Computed values

crystal  space group  case  measured  functional  remark  result
Zr-Ir-Fe-Co compound Zr3Ir6Fe2Co  C2/m  -  -  PET-OMat-S (machine-learned potential)  -  volume 15 Å³/atom
Cs2CaH2F2  I4/mmm  at a pressure of 4 GPa  -  r2SCAN+D3(BJ)  without LO-TO splitting  highest zone-center phonon 1118 cm-1
Mn-Rh compound MnRh  Pm-3m  +2.4% biaxial strain parallel to (110)  unstrained MnRh (tetragonal CuAu (L1_0) type, P4/mmm): ordered moment = 2.3 μB (for Mn, 77 K, neutron diffraction)  DFT (PBEsol)  -  density of states within about 0.2 eV of the Fermi level 0.800 states/eV per atom; mean Fermi velocity 3.858 10⁵ m/s; spin polarisation near the Fermi level 78.95 %; largest spin moment on one atom 3.478 μB; energy relative to the unstrained cell 17.39 meV/atom; mean in-plane stress, positive in tension 8.011 GPa
In5N2P2As  R3m  +0.8% biaxial strain parallel to (0001)  -  HSE06 hybrid DFT  -  calculated band gap 0.0 eV
Ge3N2O3  Cmcm  -  -  DFT (PBEsol)  -  density 5.684 g/cm³; mean distance to the nearest neighbour 1.905 Å; lattice constant a 3.705 Å; lattice constant b 9.630 Å; lattice constant c 9.626 Å; mean distance from the Ge site to its 6 nearest neighbours 1.968 Å
Pb2BO3Br  P321  -  -  r2SCAN meta-GGA  -  hole mass (harmonic mean over directions) 1.105 m_e
BeCdO2 (beryllium cadmium oxide)  Pmc2_1  -  -  SevenNet-l3i5 (machine-learned potential)  -  volume 11 Å³/atom
CoZnSb (cobalt zinc antimonide)  F-43m  -  -  DFT (PBEsol)  -  elastic constant C44 45.12 GPa; Drude plasma energy (mean over directions) 6.133 eV; resistivity times mean free path, ρλ (mean over directions) 7.775 10⁻¹⁶ Ω m²; Poisson's ratio (Hill average) 0.347; longitudinal speed of sound in a polycrystal 4.660 km/s; transverse speed of sound in a polycrystal 2.256 km/s
Ba-Mg-Al compound BaMg6Al2  P4/mmm  -  -  HSE06 hybrid DFT  -  density of states within about 0.2 eV of the Fermi level 0.343 states/eV per atom
Zr6WPt  I4/mmm  on the lattice of Nb6WPt  -  MACE-MPA-0 (machine-learned potential)  without LO-TO splitting  highest zone-center phonon 236 cm-1
YAl3Si2O10  Pnn2  -  -  DFT (PBEsol)  without LO-TO splitting  highest zone-center phonon 1006 cm-1
SnSi4Ge2C3  Cm  -  -  HISS  -  volume 15 Å³/atom
KSeBiS  Cm  -  -  PBE0  doubtful: this method may have relaxed the cell to another structure than the given one  volume 34 Å³/atom
Sr-Pt-Al-Ga compound Sr2PtAl2Ga  P-6m2  -  -  BLYP  -  bulk modulus 43 GPa
Hf3Ni  P4/mmm  -  -  rev-vdW-DF2  -  lowest optical phonon at the zone centre (negative if imaginary) 82.70 cm⁻¹
Cr-Co compound CrCo3  Pm-3m  -  -  OFR2  -  volume 10 Å³/atom
Sc3GaO  Pmmm  -  -  vdW-DF3-opt2  -  density of states within about 0.2 eV of the Fermi level 0.547 states/eV per atom; energy relative to the Pm-3m structure 93.60 meV/atom
MoO3 (molybdenum oxide)  P6_3  -  MoO3 (orthorhombic alpha-MoO3, Pnma): smallest direct gap = 3.2 eV (nanostructure, diffuse reflectance spectroscopy)  DFT (PBEsol)  -  calculated smallest direct gap 2.418 eV
TiO2(B)  C2/m  -  TiO2 (P42/mnm): volume = 10.38 Å³/atom (diffraction)  BEEF-vdW  -  volume 12 Å³/atom
La2ZnSi  Pmc21  -  -  HSE06 hybrid DFT  -  density of states within about 0.2 eV of the Fermi level 0.852 states/eV per atom
ZnBiP (zinc bismuth phosphide)  I2_12_12_1  -  -  HSE06 hybrid DFT  -  bulk modulus 43 GPa
Mg-Sn compound MgSn5  P-62m  uniaxial strain ε = +0.75% along [0001]  -  PET-MAD-S 1.6 (machine-learned potential)  -  lowest optical phonon at the zone centre (negative if imaginary) -31.88 cm⁻¹
Sr4CdHgAs4 (strontium cadmium mercury arsenide)  Cm  -  -  HSE06 hybrid DFT  -  density 5.514 g/cm³; mean distance to the nearest neighbour 2.886 Å; lattice constant a 16.96 Å; lattice constant b 4.462 Å; lattice constant c 7.664 Å; β of the conventional cell 90.09 °
Ti3TeS5  Cm  -  -  rVV10  -  density of states within about 0.4 eV of the Fermi level 0.633 states/eV per atom; shear modulus (Hill average) 19.12 GPa; Young's modulus (Hill average) 49.59 GPa; highest zone-centre vibration of the computed cell 375.8 cm⁻¹; Poisson's ratio (Hill average) 0.297
TbCuP2 (terbium copper phosphide)  I-4m2  -  -  DFT (PBEsol)  -  formation energy -0.9 eV/atom
Zr2Pt2GaSb  I-42d  +0.8% uniaxial strain along [110]  -  r2SCAN meta-GGA  doubtful  static dielectric constant 20
ScAl2Si2 (scandium aluminum silicide)  P-3m1  -  -  r2SCAN meta-GGA  without LO-TO splitting  highest zone-center phonon 396 cm-1
SnReS4  Cm  -  -  rVV10  -  formation energy -0.3 eV/atom
LiInSb  P-3m1  -  -  HSE06 hybrid DFT  -  formation energy -0.4 eV/atom
RbCdIrBr5Cl  P1  -  -  HSE06 hybrid DFT  -  calculated band gap 3.4 eV
TiTaZrAl5  P4/mmm  -  -  HSE06 hybrid DFT  -  calculated band gap 0.0 eV
CaMg5Se6  C2/m  -  -  HSE06+BSE  -  refractive index at 589 nm with excitons 2.685